Computed values

With evGW@r2SCAN, we obtain for carbon dioxide (Pbcn, No. 60) a calculated lowest direct bandgap of 11.62 eV.

With GGA-PBEsol, we obtain for Ga₃AlNP₃ (Amm2, No. 38) a Debye temperature from elastic constants of 471.2 K.

Calculations on niobium tetratelluride (P4/mcc, No. 124) (+2.25% uniaxial strain along [001]) with PET-OMAD-S+D3(BJ) (machine-learned potential) yield a V/N of 27.1 Å³/atom. Experimentally, unstrained NbTe4 (P4/mcc) has a volume of 27.67 Å³/atom (diffraction).

With r2SCAN+rVV10, we obtain for Na₂RuBr₆ (R-3, No. 148) a V/N of 27.2 Å³/atom.

With PET-MAD-S 1.6 (machine-learned potential), we obtain for AlBP2 (R3m) (on the lattice of AlBAs2) an elastic tensor component C44 of 59.22 GPa, a νH of 0.121, a vL (polycrystal) of 7.988 km/s, a polycrystalline shear wave velocity of 5.244 km/s and a Debye temperature from elastic constants of 650.3 K.

With r2SCAN+rVV10, we obtain for V₃Co (Pm-3n, No. 223) (+2% biaxial strain in the (110) plane) a DOS within ~0.2 eV of EF of 0.672 states/eV per atom, a strain energy of 12.08 meV per atom and an average of the two in-plane principal stresses (tension taken as positive) of 7.749 GPa.

Calculations on MnGeO₂ (Cmc2₁, No. 36) (-2% biaxial strain in the (010) plane) with r2SCAN+rVV10 yield a maximum first-shell bond length around germanium of 1.899 Å and a strain component in the direction normal to (010) of 1.618 %.

Calculations on TiAlB₄ (P6/mmm, No. 191) with PBEsol+DMFT yield a max. long-lived d moment (PM state) of 0.045 Bohr magnetons, a max. instantaneous d moment of 1.556 Bohr magnetons and a quasiparticle mass enhancement 1/Z of 1.064.

With GGA-PBEsol, we obtain for Fe2Pt7 (P-62m) a formation energy per atom of -0.09 eV atom⁻¹.

Calculations on GaBiTe₂ (R-3m, No. 166) with r2SCANh (remark: doubtful) yield a calculated lowest direct bandgap of 0.540 eV.

With PET-OMat-S (machine-learned potential), we obtain for WNi₇ (P-6m2, No. 187) a V/N of 11.3 Å³/atom.

Calculations on Ta₄Re (I4/m, No. 87) (at 5 GPa) with GGA-PBEsol yield a V/N of 16.6 Å³/atom.